At the rMS-RPBEl level, As₂SSe₂ (C2/m) (pressurized to 2 GPa) shows a reflectance at 589 nm of 51.55 %, a refractive index at 589 nm of 5.074, a refractive index at 193 nm of 1.126 and an extinction coefficient at 193 nm of 2.073. When As2SSe2 (amorphous) at ambient pressure is measured, the refractive index is 2.7 (at 1550 nm).
At the DFT-LDA level, TaIr3 (R-3m) shows a density of states within about 0.4 eV of the Fermi level of 0.415 states/eV per atom.
According to HSEsol, CaAl₂S₄ (I422) has a theoretical band gap of 4.44 eV. In the lab, CaAl2S4 (Fddd) shows a band gap of 4.83 eV (single crystal, 13 K, optical absorption).
According to MS-B86bl, C40 VSi2 (P6222) (-0.5% biaxial strain in the (11-20) plane) has a density of states within about 0.2 eV of the Fermi level of 0.551 states/eV per atom, an energy relative to the unstrained cell of 0.910 meV/atom and a mean in-plane stress, positive in tension of -2.507 GPa.
According to MACE-MPA-0 (machine-learned potential), Zn₄O₃S (I4̄2m) has a shear modulus (Hill average) of 30.91 GPa, a Young's modulus (Hill average) of 83.79 GPa, an elastic constant C11 of 123.6 GPa, an elastic constant C12 of 87.08 GPa, an elastic constant C13 of 84.97 GPa and an elastic constant C33 of 110.1 GPa.
According to DFT (PBEsol), CePd₂Zn₃ (P6/mmm) (using the CeFe₂Zn₃ cell parameters) has a net moment of 0.00 μB/atom.
According to DFT (PBEsol), Mg₂BeZn₂Te₅ (I4̄m2) has a volume of 28.7 Å³/atom.
According to r2SCAN meta-GGA, Hf₂ZrNi₄Sb₄ (I4̄2m) has a volume of 19.9 Å³/atom.
According to DFT (PBEsol), TaFe₄Cd (F4̄3m) has a bulk modulus of 205 GPa.
According to HSE06 hybrid DFT, In2AlGa2P4As (Cm) (-1.2% uniaxial strain along [100]) has a lattice constant a of 20.56 Å, a lattice constant b of 4.011 Å, a lattice constant c of 5.714 Å, a density of 4.355 g/cm³, a mean distance to the nearest neighbour of 2.405 Å and a shortest distance from In to its first shell of neighbours of 2.526 Å.
According to HSE06 hybrid DFT, Al3GaSe6 (Cm) (-1.5% biaxial strain in the (001) plane) has a longest distance from Se to its first shell of neighbours of 2.471 Å and a strain normal to the (001) plane of 0.652 %.
At the DFT (PBEsol) level, Mg₂Cd₆S₇Se (P3m1) shows an onset of strong absorption (10 per μm) of 2.948 eV, a reflectance at 589 nm of 20.64 %, a refractive index at 589 nm of 2.637, an extinction coefficient at 589 nm of 0.250, a refractive index at 193 nm of 2.342 and an extinction coefficient at 193 nm of 1.781.
At the r2SCAN meta-GGA level, Y₃PSb₂ (P3̄m1) shows a lattice constant a of 4.239 Å, a lattice constant c of 10.56 Å, a density of 5.469 g/cm³, a mean distance to the nearest neighbour of 2.983 Å, a shortest distance from P to its first shell of neighbours of 2.900 Å and a longest distance from P to its first shell of neighbours of 2.900 Å.
At the HSE06 hybrid DFT level, orthorhombic CaZrO₃ (uniaxially strained by -0.8% along [010]) shows an onset of strong absorption (10 per μm) of 5.936 eV, a reflectance at 589 nm of 11.29 %, a refractive index at 589 nm of 2.012, an extinction coefficient at 589 nm of 0.000, a refractive index at 193 nm of 2.803 and an extinction coefficient at 193 nm of 0.449. In experiments on unstrained CaZrO3 (orthorhombic perovskite, Pnma), the refractive index is 2.05 (at 589 nm, least principal value).
According to DFT (PBEsol), NbMoCr3C2 (Cm) (-2% uniaxial strain along [001]) (remark: doubtful: the average over energy may be far from the value at the Fermi level itself, and can even change the other way) has a density of states within about 0.2 eV of the Fermi level of 0.627 states/eV per atom.
At the DFT (PBEsol) level, Cd₂HfZrN₄ (P2/m) shows a bulk modulus of 190 GPa.